Calculated properties

When SnReS₂Se₂ in No. 187 is calculated with SCAN+rVV10, the formation enthalpy is -0.13 eV per atom.
When γ-InSe in R3m is calculated with HSE06+D3(BJ) (remark: doubtful: it includes the strain energy of another functional's geometry), the formation enthalpy is -0.59 eV per atom. In the lab, it shows a formation enthalpy of -118 kJ/mol (at 298 K).
When Hf₂ZrWN₄ in No. 156 is calculated with HSE06 (remark: doubtful: it includes the strain energy of another functional's geometry), the formation enthalpy is -1.25 eV per atom.
When CdPbAsSb in Cc is calculated with TM (remark: doubtful: it includes the strain energy of another functional's geometry), the formation enthalpy is 0.17 eV per atom.
When V2WB6 in R-3m is calculated with PBEsol, the formation enthalpy is -0.59 eV per atom.
We ran PET-MAD-S 1.6 (machine-learned potential) on PdPtGe₂ in No. 31 and found that its formation enthalpy is -0.46 eV per atom.
When Sr2Ru4Si3Ge in Amm2 is calculated with PET-OMat-S (machine-learned potential), the formation enthalpy is -0.61 eV per atom.
We ran LDA on HfZrTi₂Ni₄Ge₄ in No. 6 and found that its formation enthalpy is -0.80 eV per atom.
When Ta₂RhNiCu₂Al₂ in No. 115 is calculated with PET-OMat-S (machine-learned potential), the formation enthalpy is -0.35 eV per atom.
When Ag₂ZnGeS₄ in No. 7 is calculated with PBEsol, the formation enthalpy is -0.40 eV per atom. Experimentally, Ag2ZnGeS4 (phase not stated) has a formation enthalpy of -449.2 kJ/mol (298.15 K, from equilibrium with GeS, GeS2 and ZnS, extrapolated from about 500 K, EMF of galvanic cells).
We ran PBEsol on BaGaPO in P3m1 and found that its formation enthalpy is -1.58 eV per atom.
We ran SCAN on HfAuCuZn in No. 216 and found that its formation enthalpy is -0.43 eV per atom.
We ran r²SCAN on Hf2Sn in I4/mcm and found that its formation enthalpy is -0.34 eV per atom.
When NbCo₃Al₂ in No. 123 is calculated with HSE06, the formation enthalpy is -0.24 eV per atom.
We ran r²SCAN on LaNi2AsN in Cmcm and found that its formation enthalpy is -0.84 eV per atom.
When LaBiO2S in P21/m is calculated with PBEsol, the formation enthalpy is -2.07 eV per atom.
We ran HSE06 on IrRh₄Al₅ in No. 83 (remark: doubtful: it includes the strain energy of another functional's geometry) and found that its formation enthalpy is -1.32 eV per atom.
When In₃SeS in No. 10 is calculated with PET-OMAD-S (machine-learned potential), the formation enthalpy is -0.38 eV per atom.
We ran optPBE-vdW on HfPSe in No. 71 and found that its formation enthalpy is -1.12 eV per atom.
We ran optB86b-vdW on MgAlInSe₄ in No. 74 and found that its formation enthalpy is -0.84 eV per atom.
We ran PET-MAD-S 1.6 (machine-learned potential) on Ge₈S₃Se₄Te in No. 160 and found that its formation enthalpy is -0.15 eV per atom.
When CsH2N in P1 is calculated with RPA@r2SCAN, the formation enthalpy is -0.34 eV per atom. Measurements on CsH2N (P4/nmm) find a formation enthalpy of -118.4 kJ/mol (powder, 298.15 K, National Bureau of Standards selected thermochemical value).
When Hg4Se2STe in Pm is calculated with PET-OMat-S (machine-learned potential), the formation enthalpy is -0.15 eV per atom.
When Ba₂LaAsO₆ in No. 225 is calculated with MS2 (remark: doubtful: it includes the strain energy of another functional's geometry), the formation enthalpy is -2.74 eV per atom.